Simulation summary

| Compound | Space group | Case | Functional | Remark | Result | experiment |
|---|---|---|---|---|---|---|
| tetragonal ordered SnAs0.5P0.5 | P4/mmm | - | PBE+D3(BJ) | - | aggregate shear-wave velocity VS 2.566 km/s; elastic Debye temperature θD 300.1 K | - |
| CdSbS2Cl | Pnma | (001) surface, 12.8 Å film | PET-OMat-S (machine-learned potential) | - | specific surface energy 0.2 J/m² | - |
| cubic CaLaCd2 | Fm-3m | - | r²SCAN | - | mean density of states in a window of roughly ±0.2 eV centred on EF 0.628 states/eV per atom; average Fermi velocity 5.110 10⁵ m/s | - |
| trigonal SnSi5C6 | P31m | neutral v_C (site 3 of 3), 36-site supercell | PBEsol | doubtful | net μ_spin per cell 0.213 Bohr magnetons; maximum site-projected spin moment 0.008 Bohr magnetons | - |
| tetragonal Ta3Al5 | P4/mmm | Si_Al (next to 8 Al and 4 Ta), 10% Si doping | PBE | - | mean density of states in a window of roughly ±0.4 eV centred on EF 0.466 states/eV per atom | - |
| triclinic CdMg3Zn2O6 | P1 | - | PBE+D3 | doubtful: it includes the strain energy of another functional's geometry | mixing enthalpy with respect to R3 CdZn5O6 and R3 CdMg5O6 -1.941 meV atom⁻¹ | - |
| trigonal CsRbTiF6 | P3m1 | (11-20) facet, t_film = 6.0 Å | PBEsol | - | electron affinity (EA) 2.6 eV | - |
| monoclinic ZrTi5N6 | C2/m | - | PBEsol | - | V/N 10 Å3/atom | - |
| SbTe2I | Pmma | (001) surface, 11.3 Å film | PBEsol | - | vacuum work function 5.0 eV | - |
| cubic tin ditelluride | Pa-3 | As_Te, 1 out of 16 | r²SCAN | doubtful: it includes the strain energy of another functional's geometry | substitution energy 0.1 eV | - |
| tetragonal ordered Ta0.5Nb0.5Ru | P4/mmm | (110) facet, t_film = 8.5 Å | PBE | doubtful: it includes the strain energy of another functional's geometry | specific surface energy 2.5 J/m² | - |
| In6P3As2Sb | P3m1 | Sn substituting for As (site 2 of 2), 1 in 6 | PBE | doubtful: it includes the strain energy of another functional's geometry | substitution energy 1.3 eV | - |
| orthorhombic PdNiSi2 | Pmc21 | (010) facet, t_film = 11.7 Å | PBEsol | - | specific surface energy 2.0 J/m² | - |
| monoclinic ordered Hf0.5Zr0.5Se2 | C2/m | two-dimensional crystal, 1 monolayer | GLLB-SC | doubtful | electron band mass 0.34 m₀ | - |
| C54 TiGe2 | Fddd | (010) surface, 10.8 Å film | PBE | - | mean density of states in a window of roughly ±0.2 eV centred on EF 0.544 states/eV per atom | - |
| antifluorite magnesium stannide | Fm-3m | (110) facet, t_film = 11.9 Å | PBEsol | - | vacuum work function 3.9 eV | - |
| monoclinic Mg2CdZn3O6 | Cm | Li_Mg (site 2 of 2), 1 out of 6 | r²SCAN | - | substitution energy 3.5 eV | - |
| monoclinic CsGaTe2 | C2/c | neutral v_Te (site 5 of 5), 32-site supercell | PBEsol | - | average outward displacement of the defect's nearest neighbors -0.046 Å; maximum change in position of a host atom 0.563 Å | - |
| monoclinic TaNbO5 | P21/m | (010) facet, t_film = 9.6 Å | PBE | - | electron affinity (EA) 4.2 eV | - |
| rock-salt ZrN | Fm-3m | (001) surface, 20.5 Å film | PBE | - | vacuum work function 2.2 eV | ZrN (Fm-3m): work function 3.9 eV |
| Hf2S3Se | Cm | sheet, 2 layers | rVV10 | - | direction-averaged hole mass mh (harmonic mean) 0.221 m₀ | - |
| B2 iron monoaluminide | - | - | PBEsol | - | cell parameter a 2.846 Å; D_calc 5.966 g/cc; mean nearest-neighbor separation 2.465 Å; shortest interatomic distance d_min 2.465 Å | a = 2.895 Å (cubic, cP2), density 5.56 g/cm³ |
| alpha-quartz GeO2 | P3121 | - | SevenNet-l3i5 (machine-learned potential) | - | V/N 14 Å3/atom | volume 13.54 Å³/atom (298 K, diffraction) |
| Hf2ZrSe6 | C2/m | - | PBE+D3(BJ) | - | average interlayer spacing 6.069 Å | - |